Formula, Space group, Case, Method, Remark, Result, experimental value
hcp Sn, P6₃/mmc, -, r2SCAN+D3(BJ), -, atomic volume 26.4 Å3/atom, "Sn (I41/amd): volume = 27.06 Å³/atom (298 K, diffraction)"
hexagonal Mo₃S₈Ta, P6̄m2, "(0001) in-plane biaxial strain of -1.5%, no out-of-plane cell relaxation", GFN1-xTB (tight binding), doubtful: it relaxed to a cell whose proportions differ from the given one's by over 8%, density of states within about 0.4 eV of the Fermi energy 0.210 states/eV per atom; E_strain 4.798 meV/atom; mean in-plane stress σ_∥ (positive = tensile) -3.089 GPa, -